DFT results

GdNi₄In (F4̄3m) | SevenNet-0 (machine-learned potential) | softest optical mode frequency at q = 0 (negative if unstable): 94.85 cm-1
Cd₂MnI₅Cl (Cm), -3% uniaxial strain along [100] | LDA | average volume per atom: 30 A^3/atom
Sn₂Si₇C (R3m), +1.5% biaxial strain in the (0001) plane | PBEsol | softest optical mode frequency at q = 0 (negative if unstable): 48.09 cm-1
CrCu₃Se₄ (P4̄3m) | r2SCAN | formation energy from the elements: -0.4 eV per atom
SrPdAs (P63/mmc) | PBEsol | bulk resistivity × MFP, c direction: 51.45 10⁻¹⁶ Ω m²
Ca₃Ag₂Zn₂P₄ (P3̄m1) | HSE06 | bulk elastic modulus: 68 GPa
La₂RhGa (P4/mmm) | TM | theoretical bandgap: 0.0 eV
SrSi2-type BaSi₂, +1% uniaxial strain along [001] | HSE06 | theoretical lowest direct bandgap: 0.365 eV | E(ε) − E(0): 0.573 meV atom⁻¹ | stress along the uniaxial loading direction (positive for tension): 0.721 GPa [experiment: BaSi2 (Pnma): smallest direct gap = 1.39 eV (film, 500 nm, 295 K, direct absorption edge from photocurrent spectrum)]
Fr₂ZnF₄ (I4/mmm) | HSEsol+SOC | softest optical mode frequency at q = 0 (negative if unstable): 47.94 cm-1
Ti₃WAu₂ (P4/mmm) | LDA | DOS near E_F (about ±0.2 eV): 1.135 states/eV per atom
SrO₂ (Cmcm) | r2SCAN | softest optical mode frequency at q = 0 (negative if unstable): 94.17 cm-1 | average electronic part of the relative permittivity: 2.664 | isotropically averaged refractive index n(λ → ∞): 1.632
AlNbO₄ (P2/c) | PBEsol | average volume per atom: 10 A^3/atom
BeTe (P4/nmm) | HSE06+D3(BJ) | theoretical bandgap: 2.6 eV [experiment: BeTe (F-43m): band gap = 2.8 eV]
ordered Ba₂AuAs₀.₅P₀.₅ (P2/m) | r2SCAN (remark: without LO-TO splitting) | maximum zone-center phonon frequency (no LO-TO splitting): 197 cm-1
ZrMnCoGe (F4̄3m) | HISS | average volume per atom: 13 A^3/atom
RuPSe (P2₁/c) | HSE06 | theoretical lowest direct bandgap: 1.501 eV
AgCu₂AsS₄ (Pmn2₁) | HSE06 | theoretical bandgap: 1.5 eV
FeIr₂Cd₃ (P4/mmm) | BEEF-vdW (remark: not the ground state) | formation energy from the elements: 0.3 eV per atom
CsGeSbI6 (P312) | HSE06 | theoretical lowest direct bandgap: 3.101 eV
LuScGe₂O₇ (C2) | optB88-vdW | m_e*: 0.45 m_0
CuAu-type CuInS₂ | LDA (remark: doubtful: the gap is so narrow that the bands may be crossed or inverted) | theoretical bandgap: 0.0 eV [experiment: CuInS2 (tetragonal, I-42d): band gap = 1.5 eV (direct)]
TaNbRuCu (P2/m) | LDA | DOS near E_F (about ±0.2 eV): 0.778 states/eV per atom | average v_F: 4.751 10⁵ m/s
LiPbAs (P4/nmm) | PBEsol (remark: without LO-TO splitting) | maximum zone-center phonon frequency (no LO-TO splitting): 322 cm-1
Zr6CoIn2 (P-62m) | HSE06 | theoretical bandgap: 0.0 eV
MgAg₂SnTe₄ (I4̄), +1.2% uniaxial strain along [100] | MACE-MPA-0 (machine-learned potential) | average volume per atom: 35 A^3/atom
Rb₄AuI₃ (Cmmm), at 4 GPa | PBEsol (remark: without LO-TO splitting) | maximum zone-center phonon frequency (no LO-TO splitting): 132 cm-1
TaWV₂S₈ (Pmm2), +2.4% biaxial strain in the (010) plane, other dimensions held | HSE06+D3(BJ) | DOS near E_F (about ±0.4 eV): 0.107 states/eV per atom | spin polarization near E_F: -3.31 % | maximum local spin moment: 1.450 μ_B | E(ε) − E(0): 16.01 meV atom⁻¹ | average of the two in-plane principal stresses (tension taken as positive): 5.956 GPa
CdAl4As4Te (R3m) | PET-OMAD-S (machine-learned potential) | elastic tensor component C44: 20.88 GPa | polycrystalline Poisson's ratio ν (Hill average): 0.304 | polycrystalline P-wave velocity: 4.721 km/s | speed of sound (shear waves, polycrystal): 2.503 km/s | θ_D from the mean sound velocity: 285.8 K
TaWIr10 (C2/m) | PBEsol | theoretical bandgap: 0.0 eV
TaB2 (Pmmn), on the lattice of WB2 | LDA | DOS near E_F (about ±0.2 eV): 0.507 states/eV per atom
Lu₄SnC₂Sb (P6̄m2) | PET-OMat-S (machine-learned potential) | softest optical mode frequency at q = 0 (negative if unstable): 35.48 cm-1
TiCu₂Sn (P4/mmm), on the lattice of TiCu2Ge | r2SCAN | electrical resistivity at 300 K: 18 uOhm cm